formula; space group; system; functional; result; measured
intermetallic PtCuAl; P3m1, No. 156; pressurized to 9 GPa; PBEsol+SOC; "density of states within about 0.2 eV of the Fermi energy 0.439 states/eV per atom; mean magnitude of the group velocity on the Fermi surface 6.722 10⁵ m/s"; -
Pt3 Se4 Te2; C2/m, No. 12; pressurized to 1.5 GPa; PET-OMat-S (machine-learned potential); average volume per atom 23 A^3/atom; -
tungsten molybdenum nitride (WMo3N4); C2/m, No. 12; -3% [010] uniaxial strain; r2SCAN; "density of states within about 0.2 eV of the Fermi energy 0.443 states/eV per atom; E(ε) − E(0) 15.95 meV per atom; σ (uniaxial, tension positive) -16.61 GPa"; -
face-centered cubic metallic rhodium; -; pressurized to 2.5 GPa; r2SCAN; "density of states within about 0.2 eV of the Fermi energy 1.262 states/eV per atom; mean magnitude of the group velocity on the Fermi surface 6.323 10⁵ m/s"; -
titanium chromium carbide (TiCrC2); Fd-3m, No. 227; -; r2SCAN; magnetic moment 0.4 μB/atom; -
Cd1 S2 Se2 Zn3; P3m1, No. 156; +2.4% [1-100] uniaxial strain; SevenNet-0+D3(BJ) (machine-learned potential); "E(ε) − E(0) 2.270 meV per atom; σ (uniaxial, tension positive) 1.357 GPa"; -
PtIrAl; P3m1; on the lattice of PtCuAl; PBE; "ρλ perpendicular to the c-axis 7.568 10⁻¹⁶ Ω m²; c-axis resistivity scaling figure of merit (ρ_0λ) 37.53 10⁻¹⁶ Ω m²"; -
NiCu; P4/mmm; on the lattice of AuCu; MACE-MPA-0 (machine-learned potential); "elastic tensor component C44 47.95 GPa; isotropic Poisson ratio (VRH) 0.198; polycrystalline longitudinal sound velocity 2.439 km s⁻¹; aggregate shear-wave velocity V_S 1.497 km s⁻¹; θ_D from the mean sound velocity 199.0 K"; -
Co10NiIr; P3m1; -; PBE; "D_calc 10.25 g/cm3; average nearest-neighbour interatomic distance 2.466 Å; cell parameter a 2.547 Å; c-axis length 24.23 Å; mean bond length between the Ir site and its 12 nearest neighbours 2.590 Å"; -
ST12 germanium; -; -0.75% [110] uniaxial strain; PBE; "E(ε) − E(0) 0.371 meV per atom; σ (uniaxial, tension positive) -0.706 GPa"; -
hafnium zirconium nitride (HfZrN2); P-3m1, No. 164; -; r2SCAN; ΔH_f -1.7 eV atom⁻¹; -
B4 C2 Ho2 Mn9; P6/mmm, No. 191; -; PBE; ΔH_f -0.2 eV atom⁻¹; -
Er1 O2 S2 Ta1; R-3m, No. 166; -; SevenNet-0 (machine-learned potential); average volume per atom 16 A^3/atom; -
NbAs (niobium monoarsenide); I4_1md, No. 109; -; PBEsol; average volume per atom 17 A^3/atom; volume 17.39 Å³/atom (diffraction)
Al1 B1 N1 Sb1; P3m1, No. 156; pressurized to 5 GPa; PBE; average volume per atom 14 A^3/atom; -
Ga3AlP4; P3m1; -; GFN1-xTB (tight binding); average volume per atom 22 A^3/atom; -